Benchmark for LiFeW2O8 (C2/c)

Volume: expt.: 10.83 Å³/atom (293 K, diffraction) | calculated: r2SCAN+U 10.87 Å³/atom
Curie-Weiss temperature: expt.: -69.5 K (from the magnetic susceptibility, on a polycrystal) | calculated: r2SCAN+U -49 K
Density: expt.: 7.14 g/cm³ (directly measured density); 7.15 g/cm³ (X-ray density) | calculated: r2SCAN+U 7.11 g/cm³